zinc silicon diarsenide (P-4m2, No. 115) by Boltzmann equation in r2SCAN+rVV10 => relative coherence contribution to the lattice thermal conductivity at 300 K (BTE, r2SCAN) 0.16 %, r2SCAN Boltzmann-transport lattice thermal conductivity anisotropy (highest/lowest direction) at 300 K 1.39, 300 K lattice thermal conductivity (LTC) in the lowest-κ direction from r2SCAN Boltzmann transport calculations 23.48 W/m·K, average frequency-normalised phonon linewidth at 300 K (Boltzmann transport, r2SCAN) 0.50 %, orientation-averaged phonon thermal conductivity at 300 K from r²SCAN Boltzmann transport calculations 29.60 W/m·K; vs experiment: ZnSiAs2 (I-42d): thermal conductivity 0.14 W/(cm K), or 14 W/(m K) (300 K)
perovskite gadolinium orthogallate by Boltzmann equation in r2SCAN => relative coherence contribution to the lattice thermal conductivity at 300 K (BTE, r2SCAN) 7.51 %, average frequency-normalised phonon linewidth at 300 K (Boltzmann transport, r2SCAN) 2.33 %
La6IrO12 (R-3, No. 148) by Boltzmann equation in r2SCAN => relative coherence contribution to the lattice thermal conductivity at 300 K (BTE, r2SCAN) 9.35 %, average frequency-normalised phonon linewidth at 300 K (Boltzmann transport, r2SCAN) 2.47 %
ytterbium dibromide (Pnnm, No. 58) by Boltzmann equation in r2SCAN => relative coherence contribution to the lattice thermal conductivity at 300 K (BTE, r2SCAN) 8.93 %, r2SCAN Boltzmann-transport lattice thermal conductivity anisotropy (highest/lowest direction) at 300 K 1.38, 300 K lattice thermal conductivity (LTC) in the lowest-κ direction from r2SCAN Boltzmann transport calculations 0.83 W/m·K, average frequency-normalised phonon linewidth at 300 K (Boltzmann transport, r2SCAN) 4.04 %, avg. lattice thermal conductivity (LTC) at 300 K with the r2SCAN meta-GGA 1.01 W/m·K
Bi4In2S9 (P-3c1) by Boltzmann equation in r2SCAN+rVV10 => relative coherence contribution to the lattice thermal conductivity at 300 K (BTE, r2SCAN) 33.73 %, r2SCAN+rVV10 anisotropy ratio (max/min) of the lattice thermal conductivity at 300 K 1.18, lattice thermal conductivity along the least conductive direction at 300 K (dispersion-corrected r2SCAN) 1.22 W/m·K, mean phonon Γ/ω (r2SCAN+vdW, 300 K) 5.4 %, orientation-averaged phonon thermal conductivity at 300 K from r²SCAN Boltzmann transport calculations 1.29 W/m·K
Li2SnSe3 (Cc, No. 9) by Boltzmann equation in r2SCAN+rVV10 => relative coherence contribution to the lattice thermal conductivity at 300 K (BTE, r2SCAN) 3.01 %, r2SCAN Boltzmann-transport lattice thermal conductivity anisotropy (highest/lowest direction) at 300 K 1.57, 300 K lattice thermal conductivity (LTC) in the lowest-κ direction from r2SCAN Boltzmann transport calculations 2.37 W/m·K, average frequency-normalised phonon linewidth at 300 K (Boltzmann transport, r2SCAN) 1.82 %, orientation-averaged phonon thermal conductivity at 300 K from r²SCAN Boltzmann transport calculations 2.88 W/m·K
chalcopyrite magnesium silicon arsenide by Boltzmann equation in r2SCAN => relative coherence contribution to the lattice thermal conductivity at 300 K (BTE, r2SCAN) 0.61 %, r2SCAN Boltzmann-transport lattice thermal conductivity anisotropy (highest/lowest direction) at 300 K 1.02, r2SCAN phonon thermal conductivity κph in the direction of poorest heat conduction at 300 K 20.9 W/m·K, average frequency-normalised phonon linewidth at 300 K (Boltzmann transport, r2SCAN) 0.53 %, orientation-averaged phonon thermal conductivity at 300 K from r²SCAN Boltzmann transport calculations 21.06 W/m·K
hexagonal La2O2S (P-3m1) by Boltzmann equation in r2SCAN => relative coherence contribution to the lattice thermal conductivity at 300 K (BTE, r2SCAN) 1.21 %, r2SCAN Boltzmann-transport lattice thermal conductivity anisotropy (highest/lowest direction) at 300 K 1.36, r2SCAN phonon thermal conductivity κph in the direction of poorest heat conduction at 300 K 8.60 W/m·K, average frequency-normalised phonon linewidth at 300 K (Boltzmann transport, r2SCAN) 1.70 %, orientation-averaged phonon thermal conductivity at 300 K from r²SCAN Boltzmann transport calculations 10.66 W/m·K; vs experiment: thermal conductivity 0.05 W/(cm K) (hexagonal, single crystal)
Rb2Zn3S4 (Ibam, No. 72) by Boltzmann equation in r2SCAN => relative coherence contribution to the lattice thermal conductivity at 300 K (BTE, r2SCAN) 12.83 %, r2SCAN Boltzmann-transport lattice thermal conductivity anisotropy (highest/lowest direction) at 300 K 1.70, 300 K lattice thermal conductivity (LTC) in the lowest-κ direction from r2SCAN Boltzmann transport calculations 1.06 W/m·K, average frequency-normalised phonon linewidth at 300 K (Boltzmann transport, r2SCAN) 3.21 %, orientation-averaged phonon thermal conductivity at 300 K from r²SCAN Boltzmann transport calculations 1.47 W/m·K, r²SCAN κl,avg at T = 300 K and grain size d = 20 nm 0.883 W/m·K
InAlO2 (R-3m, No. 166) by Boltzmann equation in r2SCAN => relative coherence contribution to the lattice thermal conductivity at 300 K (BTE, r2SCAN) 0.40 %, average frequency-normalised phonon linewidth at 300 K (Boltzmann transport, r2SCAN) 0.97 %
Zn2GeTe4 (I-42m, No. 121) by Boltzmann equation in r2SCAN+rVV10 => relative coherence contribution to the lattice thermal conductivity at 300 K (BTE, r2SCAN) 1.00 %, r2SCAN Boltzmann-transport lattice thermal conductivity anisotropy (highest/lowest direction) at 300 K 1.42, 300 K lattice thermal conductivity (LTC) in the lowest-κ direction from r2SCAN Boltzmann transport calculations 3.94 W/m·K, average frequency-normalised phonon linewidth at 300 K (Boltzmann transport, r2SCAN) 1.10 %, orientation-averaged phonon thermal conductivity at 300 K from r²SCAN Boltzmann transport calculations 4.49 W/m·K
chalcopyrite lithium selenoindate by Boltzmann equation in r2SCAN => relative coherence contribution to the lattice thermal conductivity at 300 K (BTE, r2SCAN) 1.20 %, r2SCAN Boltzmann-transport lattice thermal conductivity anisotropy (highest/lowest direction) at 300 K 1.35, r2SCAN phonon thermal conductivity κph in the direction of poorest heat conduction at 300 K 6.29 W/m·K, average frequency-normalised phonon linewidth at 300 K (Boltzmann transport, r2SCAN) 1.22 %, orientation-averaged phonon thermal conductivity at 300 K from r²SCAN Boltzmann transport calculations 7.04 W/m·K; vs experiment: LiInSe2 (Pna21): thermal conductivity 4.9 W/(m K) (295 K)